- In6N5P in P3m1: PET-OMat-S (machine-learned potential) average volume per atom 17.5 Å³ per atom
- Pt3Fe in P4/mmm, uniaxially strained by +1.6% along [100]: DFT-LDA average volume per atom 14.1 Å³ per atom [experiment: unstrained Pt3Fe (Pm-3m): volume 14.42 Å³/atom (diffraction)]
- TiSi2O6 in C2, -1.6% (001) biaxial strain: DFT (PBEsol) average volume per atom 14.3 Å³ per atom
- RbKNb2O6 in Amm2: MACE-MPA-0 (machine-learned potential) average volume per atom 14.2 Å³ per atom